DFT results

InGa4AlSb6 in No. 156, -3% uniaxial deformation along [11-20] / HSEsol / calculated direct gap Eg,dir: 0.265 eV
YSc6GaN8 in No. 65 / GGA-PBEsol / calculated direct gap Eg,dir: 0.181 eV
AgCuAl2 in No. 25, lattice fixed to that of AgCuZn2 / GGA-PBEsol / total EPC strength λ: 0.214 / electronic mean free path at room temperature: 22.20 nm
Ti4InC2P in No. 187 / GGA-PBEsol / E_f: -0.93 eV atom⁻¹
Ni2Ga2Al in No. 164, +1% equibiaxial strain in (0001), other strain components zero / PET-OMAD-S (machine-learned potential) / energy difference ΔE with respect to the unstrained lattice: 2.525 meV atom⁻¹ / average in-plane stress (tensile positive): 2.929 GPa
hexagonal InGaO3 in No. 194, sheared by +1.5% between the [0001] and [11-20] axes / HSE / calculated direct gap Eg,dir: 3.514 eV; vs experiment: unstrained InGaO3 (β-Ga2O3 type, C2/m): band gap 3.3 eV (approximate)
Rb2Al2SiGe in Amm2 / r²SCAN / unit cell dimension a: 11.67 Å / mass per unit volume: 2.937 g/cm3 / average nearest-neighbour interatomic distance: 2.914 Å / average distance between Al and its 3 nearest neighbours: 2.464 Å
MoSe2 (molybdenum(IV) selenide) in No. 205 / r²SCAN / magnetization M: 0.68 Bohr magnetons per atom
Al6P4AsSb in No. 156 / GGA-PBEsol / C44: 31.07 GPa / ν (Hill average): 0.282 / theoretical Vickers hardness (Hv, empirical model): 5.916 GPa / polycrystalline longitudinal elastic wave velocity vl: 6.537 km s⁻¹ / polycrystalline shear wave velocity: 3.604 km s⁻¹ / Debye temperature from elastic constants: 425.9 K
PtZnAgSb in No. 216 / r²SCAN (remark: without LO-TO splitting) / top zone-centre optical mode: 111 cm^-1
TiMoVCrC2 in No. 99 / MACE-MPA-0 (machine-learned potential) / cell volume per atom: 11.2 Å^3/atom
RbTlS5 in No. 8 / HLE16 / average electron effective mass: 1.48 m₀
GeAs2Te4 in No. 166 / rVV10 / calculated band gap: 0.21 eV
PbCd3Se2Te2 in No. 8 / GGA-PBEsol / cell volume per atom: 31.9 Å^3/atom
Mg2Ge in P-62m / r²SCAN / mean density of states in a window of roughly ±0.2 eV centred on EF: 0.179 states/eV per atom / relative total energy (Fm-3m phase taken as zero): 101.0 meV atom⁻¹
SrPdP in No. 109, -1% uniaxial deformation along [100] / HSE / lowest optical phonon frequency at Γ (imaginary shown as negative): 93.77 cm^-1
Al3NPAs in No. 44, at 7.5 gigapascals / GGA-PBEsol (remark: without LO-TO splitting) / top zone-centre optical mode: 572 cm^-1
La5YMo2O12 in P1 / r²SCAN (remark: not the ground state; doubtful: two programs disagree under PBEsol) / max. atomic spin moment ms: 1.994 μ_B
La3Bi6SbAs2 in C2/m, -0.5% biaxial strain in the (010) plane / GGA-PBEsol / cell volume per atom: 27.7 Å^3/atom
BaSrCu3O5 in Amm2, -3% biaxial strain in the (001) plane / r²SCAN / ε⊥ (normal to the (001) plane): 7.497 %
Pb3Sn2CdTe6 in No. 12 / r²SCAN (remark: doubtful: the gap is so narrow that the bands may be inverted) / mh* (harmonic average over directions): 0.142 m₀
Cu2STe in No. 122 / PET-MAD-S 1.6 (machine-learned potential) / E_f: -0.20 eV atom⁻¹
RbSnGaF6 in P1 / GGA-PBEsol (remark: doubtful) / average nearest-neighbour interatomic distance: 2.036 Å / unit cell dimension a: 5.325 Å / mean bond length between the Ga site and its 6 nearest neighbours: 1.911 Å
Cd3BiClI2 in Pm / GGA-PBEsol / cell volume per atom: 38.6 Å^3/atom
Ga2Al3P5 in No. 160, at 4 gigapascals / GFN1-xTB (tight binding) / cell volume per atom: 20.7 Å^3/atom
SrMn2Bi2 in No. 139, at 0.5 gigapascals / r2SCAN+rVV10 / cell volume per atom: 27.5 Å^3/atom
ScHfZr2 in No. 123 / GGA-PBEsol / intrinsic resistivity at 300 K: 46.3 uOhm cm
TaNi5 in No. 216 / r2SCAN+rVV10 / mean density of states in a window of roughly ±0.2 eV centred on EF: 0.680 states/eV per atom
Ta2CN in No. 38 / HSE / cell volume per atom: 11.7 Å^3/atom
Ag2MnSiS3Se in Cm / PBEsol+SOC / magnetization M: 0.62 Bohr magnetons per atom
BaPtSi3 in I4mm / HISS+SOC / calculated band gap: 0.00 eV; vs experiment: band gap 0 eV (a metal, no gap)
pyrite-type GeN2, at 10 gigapascals / r²SCAN / unit cell dimension a: 4.626 Å / mass per unit volume: 6.752 g/cm3 / average nearest-neighbour interatomic distance: 1.626 Å / shortest center-to-vertex distance in the Ge coordination polyhedron: 1.985 Å / largest Ge–ligand distance in the first coordination shell: 1.985 Å / volume change: -3.310 %; vs experiment: GeN2 (Pa-3) at ambient pressure: a = 4.67 Å